DFT results

Within HISS+SOC, GaAl2BAs4 (P3m1) is found to have a computed smallest direct gap of 0.973 eV. Experiment gives unstrained NbRh (L1_0, P4/mmm) a band gap of 0 eV (a metal, no gap). NbRh (P4/mmm) (biaxial ε∥ = -0.8%, (100) plane) was studied in hybrid DFT (HSE06), where its computed band gap Eg equals 0.00 eV. Within DFT (r2SCAN), Ti2CoSi (F-43m) (same cell size and shape as Ti2CoGa) (remark: without LO-TO splitting) is found to have a highest-frequency Γ mode without LO–TO splitting of 316 cm^-1. Within DFT (r2SCAN), HfNiP (P-6m2) is found to have a cell volume per atom of 14.3 Å³ per atom. As measured, LaNbO4 (monoclinic fergusonite, C2/c) has a band gap of 4.35 eV (powder, UV-vis diffuse reflectance). Within hybrid DFT (HSE06), LaNbO4 (I4_1/a) is found to have a computed band gap Eg of 5.89 eV. Within mBEEF, FrBiBr6 (R-3) (+2.25% biaxial strain in the (11-20) plane) is found to have a computed smallest direct gap of 0.703 eV. Within hybrid DFT (HSE06), KRbLaYTe4 (P2/m) (biaxial ε∥ = -0.8%, (001) plane) is found to have a computed smallest direct gap of 2.073 eV, a total energy per atom referenced to zero strain of 0.868 meV per atom and a mean in-plane stress σ∥ (positive = tensile) of -0.455 GPa. Within DFT (r2SCAN), Ti5NbN6 (P-3m1) is found to have a near-Fermi-level density of states (DOS, window half-width ≈ 0.4 eV) of 0.426 states/eV per atom. When unstrained Nb3Au (A15, Pm-3n) is measured, the band gap is 0 eV (a metal, no gap). Within HISS, Nb3Au (Pm-3n) (+1% biaxial strain in the (110) plane) is found to have a computed band gap Eg of 0.00 eV. Within CHGNet 0.3.0 (machine-learned potential), Na2Rh (Fm-3m) (at 1 GPa) (remark: without LO-TO splitting) is found to have a highest-frequency Γ mode without LO–TO splitting of 174 cm^-1. Within DFT-PBEsol, NbMoS2Se2 (P-6m2) is found to have a near-Fermi-level density of states (DOS, window half-width ≈ 0.2 eV) of 0.549 states/eV per atom. Within hybrid DFT (HSE06), In2At3 (I4_1/amd) is found to have a formation energy per atom of -0.62 eV per atom. Within DFT (r2SCAN), Zn4HgO5 (I4/m) is found to have a mass per unit volume of 8.401 g cm⁻³, an average nearest-neighbor distance of 2.060 angstrom, a lattice parameter a of 7.047 angstrom, a c-axis lattice parameter of 4.316 angstrom and an average Zn-site bond length (6 nearest neighbors) of 2.175 angstrom. MoPtNi2 (Pmm2) was studied in hybrid DFT (HSE06) (remark: doubtful: it includes the strain energy of another functional's geometry), where its energy per atom referenced to the I-4m2 structure equals 50.69 meV per atom. Ag2CuAl6 (P-3m1) was studied in PET-OMAD-S (machine-learned potential) (remark: without LO-TO splitting), where its highest-frequency Γ mode without LO–TO splitting equals 282 cm^-1. BaSr2NiO4 (C2/c) (external pressure of 2.5 GPa) was studied in PBEsol+DMFT, where its largest screened d-shell local moment in the paramagnetic phase equals 1.872 Bohr magnetons and its largest instantaneous d-shell magnetic moment equals 1.917 Bohr magnetons. Within hybrid DFT (HSE06), ZnGe (Cm) (remark: doubtful) is found to have an average vF of 8.055 10⁵ m/s. Ti2Ni5Pd (C222) was studied in DFT (r2SCAN), where its mass per unit volume equals 8.518 g cm⁻³, its average nearest-neighbor distance equals 2.509 angstrom, its lattice parameter a equals 5.125 angstrom, its length of lattice vector b equals 7.346 angstrom, its c-axis lattice parameter equals 5.133 angstrom and its mean interatomic distance between palladium and its 12 nearest neighbouring atoms equals 2.593 angstrom. In2Ga2NSb3 (P3m1) was studied in PET-MAD-S 1.6 (machine-learned potential) (remark: without LO-TO splitting), where its highest-frequency Γ mode without LO–TO splitting equals 521 cm^-1. Within r2SCAN-L, AlInP2 (Cm) (remark: doubtful: it includes the strain energy of another functional's geometry) is found to have a formation energy per atom of -0.52 eV per atom. In4GaP4Bi (Imm2) was studied in hybrid DFT (HSE06), where its cell volume per atom equals 26.7 Å³ per atom. Within SCAN, HfTiZnIn (P4mm) is found to have a near-Fermi-level density of states (DOS, window half-width ≈ 0.2 eV) of 0.935 states/eV per atom and an average vF of 2.700 10⁵ m/s. Within TPSS, W5Mo3 (Pm) (remark: doubtful: it includes the strain energy of another functional's geometry) is found to have a formation energy per atom of 0.11 eV per atom. FrTl2NbS4 (I-42m) was studied in r2SCAN+D3(BJ)-ATM, where its average electronic part of the relative permittivity equals 5.035, its long-wavelength index of refraction (isotropic average) equals 2.244 and its double refraction (ne − no) equals -0.326. LaIn2Al (P4/mmm) was studied in DFT (r2SCAN), where its near-Fermi-level density of states (DOS, window half-width ≈ 0.2 eV) equals 0.487 states/eV per atom, its polarization-averaged intraband plasma energy equals 5.898 eV, its in-plane Drude plasma frequency equals 6.046 eV, its ωp ∥ c equals 5.591 eV, its ρ0λ averaged over transport directions equals 12.08 10⁻¹⁶ Ω m² and its basal-plane ρλ equals 11.40 10⁻¹⁶ Ω m². Ti4CuAl3 (P4/mmm) was studied in MACE-MPA-0 (machine-learned potential), where its C44 equals 101.6 GPa, its Hill-averaged Poisson ratio equals 0.288, its longitudinal sound speed in the polycrystalline material equals 6.822 km/s, its isotropic aggregate VS equals 3.721 km/s and its ΘD (elastic) equals 493.3 K. Within PBEsol+D3, AlB2N3 (Imm2) (external pressure of 8 GPa) is found to have a computed band gap Eg of 2.95 eV. Sc4Y3N7 (Immm) was studied in PET-OMat-S+D3(BJ) (machine-learned potential), where its K0 equals 180 GPa. Within DFT (LDA), Sn2PbSi (P-6m2) (-3% uniaxial strain along [0001]) is found to have a total energy per atom referenced to zero strain of 7.957 meV per atom and a tension-positive uniaxial stress of -2.854 GPa. Zn4HgSeTe4 (I-4) was studied in B3LYP, where its computed band gap Eg equals 1.82 eV. Measurements on Cu2SiS3 (Cc) find a band gap of 2.56 eV (powder). monoclinic Cu2SiS3 was studied in hybrid DFT (HSE06), where its computed smallest direct gap equals 2.468 eV. Ba4In2AlGaO10 (Imm2) was studied in DFT (r2SCAN), where its GH equals 56.80 GPa, its VRH-averaged elastic modulus E equals 145.8 GPa, its highest zone-center phonon frequency of the computed cell equals 812.4 cm^-1, its Hill-averaged Poisson ratio equals 0.284, its longitudinal sound speed in the polycrystalline material equals 5.528 km/s and its isotropic aggregate VS equals 3.037 km/s.